## HfSn3Se8 (space group P-3m1), on the lattice of VSn3Se8
DFT (LDA) results
density of states within about 0.4 eV of the Fermi level: 0.239 states/eV per atom

## Ti10Si6C (space group P-31m, no. 162)
DFT-PBEsol results
density of states within about 0.4 eV of the Fermi level: 0.694 states/eV per atom

## HfZr2Pt4Ge4 (space group Immm, no. 71)
DFT (LDA) results
density of states within about 0.4 eV of the Fermi level: 0.370 states/eV per atom

## Zr4NO (space group I41md), -2% uniaxial strain along [001]
SCAN+rVV10 results
remark: doubtful: the average over energy may be far from the value at the Fermi level itself, and can even change the other way
density of states within about 0.4 eV of the Fermi level: 0.465 states/eV per atom

## Mn3Hg3S4Te2 (space group P3m1), on the lattice of Zn3Hg3S4Te2
DFT (r2SCAN) results
density of states within about 0.4 eV of the Fermi level: 0.096 states/eV per atom
spin polarisation near the Fermi level: -35.10 %
largest spin moment on one atom: 4.447 μB

## MgSc5Cu3Ni3 (space group Imm2)
DFT (r2SCAN) results
density of states within about 0.4 eV of the Fermi level: 0.626 states/eV per atom

## MgNi8 (space group I4/mmm, no. 139), spin-paired calculation
N12 results
density of states within about 0.4 eV of the Fermi level: 1.990 states/eV per atom

## RhIn3 (space group P42/mnm, no. 136), +2.25% equibiaxial strain in (110), other strain components zero
DFT (r2SCAN) results
density of states within about 0.4 eV of the Fermi level: 0.365 states/eV per atom
energy relative to the unstrained cell: 12.88 meV/atom
mean in-plane stress, positive in tension: 3.950 GPa

## AuIn2 (space group Pnma), -3% biaxial strain in the (001) plane
DFT (r2SCAN) results
density of states within about 0.4 eV of the Fermi level: 0.341 states/eV per atom
mean in-plane stress, positive in tension: -1.844 GPa

## Fe7SnAl4 (space group P-3m1)
HLE17 results
density of states within about 0.4 eV of the Fermi level: 0.668 states/eV per atom
spin polarisation near the Fermi level: -59.88 %
largest spin moment on one atom: 2.623 μB

## MoCrSb4 (space group Cm), +1.2% biaxial strain in the (001) plane
hybrid DFT (HSE06) results
density of states within about 0.4 eV of the Fermi level: 0.304 states/eV per atom
largest spin moment on one atom: 3.532 μB

## Zr5BSn3 (space group P63/mcm, no. 193), uniaxial strain ∥ [1-100]: +1%
BEEF-vdW results
density of states within about 0.4 eV of the Fermi level: 0.609 states/eV per atom

## WTa3Se8 (space group P-6m2, no. 187)
SCAN results
density of states within about 0.4 eV of the Fermi level: 0.494 states/eV per atom

## VCrN (space group P-31m, no. 162)
hybrid DFT (HSE06) results
density of states within about 0.4 eV of the Fermi level: 0.596 states/eV per atom

## Y7Ni2TeSe (space group Imm2, no. 44)
hybrid DFT (HSE06) results
density of states within about 0.4 eV of the Fermi level: 0.640 states/eV per atom

## K4NiO4 (space group C2/m), spins ferromagnetic
DFT-PBEsol results
density of states within about 0.4 eV of the Fermi level: 0.640 states/eV per atom
spin polarisation near the Fermi level: -86.21 %
largest spin moment on one atom: 0.882 μB

## Sn8Ge7Si (space group P3m1)
hybrid DFT (HSE06) results
density of states within about 0.4 eV of the Fermi level: 0.072 states/eV per atom

## titanium aluminum carbide 312 MAX phase
DFT (LDA) results
density of states within about 0.4 eV of the Fermi level: 0.339 states/eV per atom

## Ba2Mg6PbSi2 (space group Cm, no. 8), using the Ba2Mg6Si2Ge cell parameters
BLYP results
density of states within about 0.4 eV of the Fermi level: 0.371 states/eV per atom

## FeCo3 (space group Pmmn, no. 59), at 7.5 GPa
DFT (r2SCAN) results
density of states within about 0.4 eV of the Fermi level: 0.963 states/eV per atom
spin polarisation near the Fermi level: -28.26 %
largest spin moment on one atom: 2.707 μB

## Ca2Ag7AuP4 (space group Pm, no. 6), (001) biaxial strain, ε = +2.4%
mBEEF results
density of states within about 0.4 eV of the Fermi level: 0.153 states/eV per atom

## Ca3Cu2O4Cl2 (space group I4/mmm), +2% biaxial strain in the (100) plane
WC results
density of states within about 0.4 eV of the Fermi level: 0.151 states/eV per atom

## Si2CGe (space group Cmm2, no. 35), uniaxial strain ∥ [001]: +2%
DFT-PBEsol results
density of states within about 0.4 eV of the Fermi level: 0.082 states/eV per atom
energy relative to the unstrained cell: 2.620 meV/atom
uniaxial stress, positive in tension: 3.008 GPa

## ZrV2SnSe8 (space group P-3m1, no. 164), spin-paired calculation
rev-vdW-DF2 results
density of states within about 0.4 eV of the Fermi level: 0.641 states/eV per atom
energy relative to the ferromagnetic start: 129.7 meV per V atom

## Ti4MoGeSi2 (space group Cmcm, no. 63)
hybrid DFT (HSE06) results
density of states within about 0.4 eV of the Fermi level: 0.504 states/eV per atom

## niobium carbide (NbC) (space group Immm, no. 71)
DFT (r2SCAN) results
density of states within about 0.4 eV of the Fermi level: 0.355 states/eV per atom
shear modulus (Hill average): 205.7 GPa
Young's modulus (Hill average): 506.0 GPa
Poisson's ratio (Hill average): 0.230
longitudinal speed of sound in a polycrystal: 8.703 km/s
transverse speed of sound in a polycrystal: 5.155 km/s
experimental value: NbC (Fm-3m): shear modulus = 182 GPa, Young's modulus = 455 GPa (nanoindentation); NbC (fcc, Fm-3m): Poisson's ratio = 0.21

## Mg4TeSeS10 (space group P-1, no. 2), at 3 GPa
DFT (r2SCAN) results
density of states within about 0.4 eV of the Fermi level: 0.187 states/eV per atom

## CaMn2P2 (space group I4/mmm, no. 139), antiferromagnetic order between adjacent (001) planes
DFT-PBEsol results
density of states within about 0.4 eV of the Fermi level: 0.816 states/eV per atom
largest spin moment on one atom: 0.991 μB
energy relative to the ferromagnetic start: 9.99 meV per Mn atom
experimental value: CaMn2P2 (P-3m1): ordered moment = 4.2 μB (for Mn, give or take 0.5, at a low temperature, by neutron diffraction, on a single crystal)

## Ba3FeSn2O9 (space group P-3m1, no. 164), at 2.5 GPa
MS1 results
density of states within about 0.4 eV of the Fermi level: 0.091 states/eV per atom
spin polarisation near the Fermi level: 98.39 %
largest spin moment on one atom: 3.466 μB

## PdPt3Sn8 (space group Pm-3m, no. 221)
TM results
remark: doubtful
density of states within about 0.4 eV of the Fermi level: 0.428 states/eV per atom

## NbHfPt2Se8 (space group C2/m, no. 12)
r2SCAN+SOC results
density of states within about 0.4 eV of the Fermi level: 0.273 states/eV per atom

## Cu4CdSnS6 (space group P2/m, no. 10)
DFT (r2SCAN) results
density of states within about 0.4 eV of the Fermi level: 0.410 states/eV per atom